First-principles data

## Sn2GeSi in P-4m2, No. 115, ε_biax = -0.5% in the (001) plane
r²SCAN results
cell volume per atom: 27.8 Å^3/atom

## MoPd3Se8 in R-3
PBEsol results
aggregate compressional wave velocity V_P: 4.626 km s⁻¹
transverse acoustic velocity v_T in polycrystalline form: 2.287 km s⁻¹
θ_D^el: 285.9 K

## Al2ZnSc3 in P4/mmm, No. 123, ε_biax = -3% in the (110) plane
HSEsol results
cell volume per atom: 17.7 Å^3/atom

## AlZnBa4 in P4/mmm, No. 123
PET-OMat-S (machine-learned potential) results
isotropic shear modulus μ (Hill approximation): 9.24 GPa
Hill-averaged Young's modulus: 22.81 GPa
elastic constant C11: 29.79 GPa
elastic constant C12: 12.82 GPa
elastic constant C13: 7.42 GPa
elastic constant C33: 19.16 GPa

## B4PAsSb2 in R3m, No. 160, +1% axial strain along [11-20] at fixed cross-section
PET-OMAD-S+D3(BJ) (machine-learned potential) results
remark: without LO-TO splitting
maximum zone-center phonon frequency (no LO-TO splitting): 769 1/cm

## Nb5Zr2 in R-3m, No. 166
r²SCAN+rVV10 results
cell volume per atom: 19.1 Å^3/atom

## Zr2Y4C5N in Cm, No. 8
r²SCAN results
average distance from N to its 6 nearest neighbors: 2.430 angstrom
average distance from C to its 6 nearest neighbors: 2.472 angstrom

## Al2Pt6B in Fm-3m, No. 225
PBEsol results
lowest Γ-point phonon frequency excluding acoustic modes (imaginary reported as negative): -48.48 1/cm

## LaScNi2Sn2 in P-3m1, at 3 GPa
HSE06 results
remark: without LO-TO splitting
maximum zone-center phonon frequency (no LO-TO splitting): 243 1/cm

## YZr2Rh2Pt in I4/mmm
rev-vdW-DF2 results
remark: doubtful: it includes the strain energy of another functional's geometry
formation energy from the elements: -0.91 eV atom⁻¹

## RbNbO3 in R3m
DSH results
calculated minimum direct energy gap: 5.914 eV

## Ag3PS4 in Pmn21, +1% biaxial strain in the (100) plane
HSE06 results
calculated minimum direct energy gap: 2.214 eV
experiment: unstrained Ag3PS4 (Pmn21): band gap 2.43 eV (powder, diffuse reflectance)

## Al3P2As in I-4m2, No. 119, 1 GPa
r²SCAN results
remark: without LO-TO splitting
maximum zone-center phonon frequency (no LO-TO splitting): 454 1/cm

## PtLa2Se in R-3m, No. 166
PBEsol results
elastic constant C13: 55.03 GPa
elastic constant C33: 121.9 GPa
elastic constant C44: 25.41 GPa
isotropic Poisson ratio (VRH): 0.330
aggregate compressional wave velocity V_P: 3.592 km s⁻¹
transverse acoustic velocity v_T in polycrystalline form: 1.809 km s⁻¹

## Ba4Au4BiSb3 in P-43m
PBEsol results
remark: without LO-TO splitting
maximum zone-center phonon frequency (no LO-TO splitting): 126 1/cm

## Zr2Sc2O7 in Fd-3m, No. 227
optB88-vdW results
remark: doubtful: it includes the strain energy of another functional's geometry
formation energy from the elements: -3.41 eV atom⁻¹